Crystal & Space group & Case & Theory & Remark & ω$_{max}$(Γ) [1/cm] & measured \\
\hline
arsenic trichloride (AsCl$_3$) & P2$_1$2$_1$2$_1$ & - & MACE-MPA-0+D3(BJ) (machine-learned potential) & without LO-TO splitting & 406 & - \\
Al$_5$As$_2$P$_2$Sb & I$\bar{4}$m2 & - & PET-OMAD-S+D3(BJ) (machine-learned potential) & without LO-TO splitting & 442 & - \\
TaNbTi2Al12 & Pmmm & - & PET-OMat-S (machine-learned potential) & without LO-TO splitting & 351 & - \\
FeNi$_9$ & P$\bar{6}$m2 & - & EAM (force field) & without LO-TO splitting & 305 & - \\
F$_2$LuSe$_2$Y & R$\bar{3}$m & biaxial ε$_∥$ = -1.6%, (0001) plane & PBE & without LO-TO splitting & 423 & - \\
GeC2O6 & C222 & - & SevenNet-0 (machine-learned potential) & without LO-TO splitting & 1126 & - \\
AgTaW2 & Cmm2 & - & PET-OMat-S (machine-learned potential) & without LO-TO splitting & 189 & - \\
alpha-LiAlO2 & R-3m & - & rigid-ion Morse (force field) & without LO-TO splitting & 849 & - \\
Ga$_4$S$_2$SeTe & P3m1 & biaxial ε$_∥$ = -3.6%, (0001) plane & PET-OMAD-S+D3(BJ) (machine-learned potential) & without LO-TO splitting & 351 & - \\
ordered Ta$_{1.5}$Nb$_{0.5}$O$_5$ & Amm2 & at 3 GPa & PBEsol & without LO-TO splitting & 1025 & - \\
NbRu$_2$Ti & Pmma & - & MACE-MPA-0 (machine-learned potential) & without LO-TO splitting & 274 & - \\
AuMn & Pm$\bar{3}$m & - & SevenNet-l3i5 (machine-learned potential) & not the ground state; without LO-TO splitting & 151 & - \\
Al$_2$N$_3$Y & Immm & - & r2SCAN & without LO-TO splitting & 671 & - \\
anatase (titanium dioxide) & - & uniaxial [001] strain of +2.4% & PET-MAD-S 1.6 (machine-learned potential) & without LO-TO splitting & 617 & unstrained TiO2 (anatase, I41/amd): highest zone-centre phonon 639 cm⁻¹ (powder, Raman) \\
O$_9$SnSr$_3$Ti$_2$ & P4/mmm & - & MACE-MPA-0 (machine-learned potential) & without LO-TO splitting & 751 & - \\
Ga4AlBAs6 & Cm & - & MACE-MPA-0 (machine-learned potential) & without LO-TO splitting & 427 & - \\